Simulation summary

SevenNet-0 (machine-learned potential) run on Sn3GeTe4 (Pm-3m) finished: volume = 31.5 Å^3/atom
LAK run on BaMgSe₂ (R3̄m, rhombohedral) finished: hole effective mass m_h* harmonically averaged over directions = 0.432 mₑ
DFT-PBE run on Fe₃Co (Cmmm, orthorhombic), uniaxial strain ε = +3% along [010] finished: volume = 11.7 Å^3/atom
SevenNet-0 (machine-learned potential) run on GaScO₃ (R3m, rhombohedral) finished: formation enthalpy = -2.49 eV per atom
r²SCAN+rVV10 run on WMoSe4 (Pmma) finished: hole effective mass m_h* harmonically averaged over directions = 0.914 mₑ
TPSS run on YNbO₄ (yttrium niobate) (P2₁, monoclinic), (001) biaxial strain, ε = -2% finished: volume = 12.0 Å^3/atom [observed: unstrained YNbO4 (C2/c): volume 12.22 Å³/atom (diffraction)]
DFT (LDA) run on In (indium) (P6₃/mmc, hexagonal), input structure in space group P63/mmc finished: K_0 = 50 GPa [observed: In (I4/mmm): bulk modulus 41.1 GPa (300 K)]
PBE+D3 run on Al₂PSb (R3m, rhombohedral), under 2 GPa finished: lowest optical phonon frequency at Γ (imaginary shown as negative) = 67.65 cm⁻¹
DFT-PBE run on PtNi3Si4 (Pm) finished: volume = 13.0 Å^3/atom
DFT-PBEsol run on hexagonal barium bromide finished: K_0 = 32 GPa [observed: BaBr2 (Pnma): bulk modulus 38.6 GPa]
BLYP+D3 run on CdZnCl₄ (C2/m, monoclinic) finished: effective mass of electrons = 0.39 mₑ
DFT (r2SCAN) run on PtCoCuAl (P4mm) (remark: doubtful: it includes the strain energy of another functional's geometry) finished: formation enthalpy = -0.25 eV per atom
DFT-PBE run on TiVSi₄ (F222, orthorhombic) finished: a-axis lattice constant = 4.692 angstrom, unit-cell edge length b = 8.126 angstrom, c lattice constant = 8.461 angstrom, D_calc = 4.348 g/cc, average nearest-neighbor distance = 2.502 angstrom, shortest Ti nearest-neighbour distance = 2.521 angstrom
DFT (r2SCAN) run on lautite (CuAsS) (Pnma, orthorhombic) finished: longest Cu bond length in the first coordination shell = 2.378 angstrom
DFT-PBEsol run on Mn₂AlC₂ (Cmmm, orthorhombic), cell parameters taken from Mn₂AlB₂ finished: magnetization M = 0.54 μ_B/atom
PET-OMat-S (machine-learned potential) run on SnGeN₂ (R3m, rhombohedral) finished: C11 = 206.5 GPa, C12 = 63.83 GPa, C13 = -1.20 GPa, C33 = -0.35 GPa, C44 = -0.13 GPa
DFT-PBEsol run on Cd₂Zn₂Se₂TeS (P3m1, trigonal) finished: a-axis lattice constant = 4.156 angstrom, c lattice constant = 13.71 angstrom, D_calc = 5.448 g/cc, average nearest-neighbor distance = 2.488 angstrom
HSE06@PBE run on CsNaHI (P4mm, tetragonal) finished: calculated band gap E_g = 4.01 eV
DFT-PBEsol run on RuCrCN (P6₃mc, hexagonal) finished: volume = 8.9 Å^3/atom
DFT (r2SCAN) run on Ga₆PAs₂Sb₃ (P3m1, trigonal) finished: G_Hill = 38.76 GPa, E_VRH = 96.01 GPa, C11 = 117.3 GPa, C12 = 37.27 GPa, C13 = 28.07 GPa, C33 = 129.5 GPa
DFT-PBEsol run on 3C-SiC (F-43m) finished: K_0 = 222 GPa [observed: bulk modulus 224 GPa (β (cubic))]
PBE+D4 run on wurtzite BP (P63mc) finished: effective mass of electrons = 0.34 mₑ [observed: BP (zincblende, F-43m): electron mass 0.67 m_e (300 K)]
DFT-PBEsol run on MnAu (Pm3̄m, cubic) (remark: not the ground state) finished: electronic DOS in a window of about ±0.2 eV centered on the Fermi energy = 0.609 states/eV per atom, average v_F = 6.236 10⁵ m/s, spin polarisation of the electronic states near the Fermi level = -48.69 %, highest spin moment of any atom = 3.830 Bohr magnetons [observed: MnAu (body-centred tetragonal, c/a < 1, P4/mmm): ordered moment 4.2 μB (for Mn)]
DFT-PBE run on Li9Si4 (P63/mmc) finished: calculated band gap E_g = 0.00 eV
DFT (r2SCAN) run on Al₃Sn (I4/mmm, tetragonal) (remark: doubtful: it includes the strain energy of another functional's geometry) finished: formation enthalpy = 0.24 eV per atom
DFT (LDA) run on Y₂O₃ (yttria) (P2₁/m, monoclinic), (010) biaxial strain, ε = +0.75% finished: hole effective mass m_h* harmonically averaged over directions = 1.172 mₑ, strain-induced change in total energy = 1.700 meV/atom, average in-plane stress (tensile positive) = 2.745 GPa
r²SCAN+rVV10 run on Bi₈Se₉ (R3̄m, rhombohedral) (remark: doubtful: it includes the strain energy of another functional's geometry) finished: formation enthalpy = -0.38 eV per atom [observed: formation enthalpy -500 kJ/mol, or -0.305 eV/atom (powder, 298 K, EMF of concentration cells)]
EAM (force field) run on Ni₃Al (trinickel aluminide) (Fm3̄m, cubic) finished: volume = 12.3 Å^3/atom
DFT-PBEsol run on CdFeOTe (Cmmm, orthorhombic) finished: electronic DOS in a window of about ±0.4 eV centered on the Fermi energy = 0.886 states/eV per atom, highest spin moment of any atom = 2.800 Bohr magnetons
SevenNet-0+D3(BJ) (machine-learned potential) run on InP (indium(III) phosphide), uniaxial strain ε = -1% along [110] finished: volume = 25.4 Å^3/atom [observed: unstrained InP (F-43m): volume 25.03 Å³/atom (diffraction)]
DFT-PBEsol run on In₆Ga₂Te₇S (Amm2, orthorhombic), uniaxial strain ε = +1% along [100] finished: volume = 29.4 Å^3/atom
hybrid DFT (HSE06) run on Ba2SnTiO6 (P4mm) finished: calculated lowest direct band-gap energy E_dir = 4.278 eV